We ran DFT (PBEsol) on S substituting for As (site 1 of 3) in In3Ga2AlAs6 (space group P1) (1 in 18) and found that its calculated HOMO-LUMO energy gap ΔE_HL is 0.000 eV.
When Y₂CoZn (space group #225) is calculated with MACE-MPA-0 (machine-learned potential), the E_form is -0.23 eV atom⁻¹.
We ran rVV10 on HfTi₂VSe₈ (space group #10) and found that its average DOS within approximately ±0.4 eV of the Fermi level is 0.447 states/eV per atom, its spin polarization near the Fermi level is 50.44 %, its polycrystalline shear modulus in the Voigt-Reuss-Hill approximation is 22.45 GPa, its isotropic Young's modulus in the Voigt–Reuss–Hill (VRH) scheme is 56.59 GPa, its highest spin moment of any atom is 1.279 Bohr magnetons and its VRH Poisson's ratio is 0.260.
We ran DFT (r2SCAN) on the (10-10) surface of Ti5In (space group P-62m) (4.4 Å film) and found that its electron work function is 3.44 eV.
We ran N12-SX on S_O (5-fold site) in Na₂BaMgP₂O₈ (space group #147) (1 out of 24) and found that its calculated maximum gap around the Fermi energy is 6.354 eV and its calculated HOMO-LUMO energy gap ΔE_HL is 6.354 eV.
When an atomically thin sheet of CaSb₂O₄ (space group #12) (layer count 2) is calculated with r2SCAN+rVV10, the effective mass of electrons is 0.70 m0.
When In4AlBP4As2 (space group P1) is calculated with DFT (r2SCAN), the effective mass of electrons is 0.10 m0.
When CuAlTe₂ (space group #122) is calculated with GAM, the calculated maximum gap around the Fermi energy is 0.988 eV and the calculated HOMO-LUMO energy gap ΔE_HL is 0.988 eV. Measurements on it find a band gap of 2.06 eV.
We ran DFT (PBEsol) on Ru₂RhCo₃ (space group #156) and found that its magnetization M is 0.75 μB per atom.
When the (100) surface of CaFe2SiP (space group I4mm) (3.9 Å film) is calculated with LDA+SOC, the average DOS within approximately ±0.2 eV of the Fermi level is 1.012 states/eV per atom, the highest spin moment of any atom is 1.472 Bohr magnetons and the maximum magnitude of the site-projected orbital moment is 0.049 Bohr magnetons.
We ran DFT (PBEsol) on Zr₆N (space group #12) and found that its average DOS within approximately ±0.4 eV of the Fermi level is 0.934 states/eV per atom.
When a neutral Fr vacancy (next to 6 Br) in Fr4ClBr3 (space group Pm-3m) (32-atom cell, from the pure elements) is calculated with r2SCAN+D3(BJ)-ATM (remark: doubtful: it includes the strain energy of another functional's geometry), the defect formation energy is 5.30 eV.
When SiTe (space group #5) is calculated with rVV10, the lattice parameter a is 8.826 angstrom, the lattice parameter b is 4.133 angstrom, the lattice constant c is 7.294 angstrom, the theoretical density is 4.142 g/cm3, the mean nearest-neighbour distance is 2.488 angstrom and the mean interatomic distance between silicon and its 4 nearest neighbouring atoms is 2.489 angstrom.
When a (100)-oriented CsO₃ surface (space group #14) (11.6 Å thick) is calculated with DFT-LDA (remark: doubtful: it includes the strain energy of another functional's geometry), the γ_surf is 0.11 J m⁻².
We ran PBEsol+SOC on a (0001)-oriented film of Ca₃Mg₄Y₂ (thickness ≈ 10 Å, indices referred to the ordered cell, Na substituted for the outermost Ca) and found that its calculated energy gap is 0.00 eV.
When IrPd₃Zn₄ (space group #123) is calculated with MACE-MPA-0 (machine-learned potential), the atomic volume is 14.3 A^3/atom.
We ran hybrid DFT (HSE06) on the (010) surface of Hf2N2Se (space group Immm) (12.3 Å film) and found that its ionization potential is 5.79 eV.
We ran MACE-MPA-0 (machine-learned potential) on the (110) surface of MnRhNiGa (space group F-43m) (8.3 Å film) and found that its γ_surf is 1.53 J m⁻².
When the (100) surface of MgLaZn2In (space group I-4m2) (6.6 Å film) is calculated with MS0, the electron work function is 3.63 eV.
We ran BEEF-vdW on a neutral Ga interstitial in In7GaAs7Sb (space group Cm) (32-atom cell, from the pure elements) (remark: doubtful: it includes the strain energy of another functional's geometry) and found that its defect formation energy is 2.09 eV.
When Fe_Al (site 3 of 5) in InAl₅N₄P₂ (space group #8) (1 out of 15) is calculated with DFT (PBEsol), the substitutional energy is 2.18 eV.
When Li substituting for Ag in LaAu4AgGa2 (space group R-3m) (1 in 4) is calculated with DFT (r2SCAN) (remark: doubtful), the average DOS within approximately ±0.4 eV of the Fermi level is 0.332 states/eV per atom.
When Pt substituting for Cu (site 2 of 2) in MgCu2Zn10 (space group P-1) (1 in 4) is calculated with DFT (r2SCAN), the average DOS within approximately ±0.4 eV of the Fermi level is 0.260 states/eV per atom.
We ran DFT (r2SCAN) on Ti₂Co₇ (space group #69) (remark: doubtful) and found that its isotropic aggregate V_P is 6.005 km s⁻¹, its transverse wave speed c_T in a polycrystalline solid is 3.155 km s⁻¹ and its Debye temperature from elastic wave velocities is 459.1 K.
We ran DFT (r2SCAN) on a (110)-oriented Pt₅NiCu₄ surface (space group #123) (3.8 Å thick) (remark: doubtful) and found that its γ_surf is 2.13 J m⁻².
When a (110)-oriented Nb₄Mn₅Al surface (space group #123) (4.3 Å thick) is calculated with hybrid DFT (HSE06) (remark: doubtful), the electron work function is 4.33 eV.
We ran DFT (r2SCAN) on a (110)-oriented film of HfTiMoNi (approximately 9 Å thick, with Pt on the outermost Ni sites) and found that its calculated energy gap is 0.00 eV.
We ran DFT (PBEsol) on a (110)-oriented RuPdP surface (space group #216) (3.9 Å thick) and found that its electron work function is 4.97 eV.
When SrPb₃S₄ (space group #65) is calculated with HSE12s, the calculated maximum gap around the Fermi energy is 1.155 eV and the calculated HOMO-LUMO energy gap ΔE_HL is 1.155 eV.
We ran DFT (r2SCAN) on a (110)-oriented Y₂AgSe surface (space group #63) (3.9 Å thick) and found that its γ_surf is 1.16 J m⁻².
When the (010) surface of Cu2HgGeSTe3 (space group Cm) (12.7 Å film) is calculated with SCAN+rVV10, the EA is 4.96 eV.
When Hf4AuSnN2 (space group P-6m2) is calculated with SevenNet-l3i5 (machine-learned potential), the lowest Γ-point phonon frequency excluding acoustic modes (imaginary reported as negative) is 40.68 cm^-1.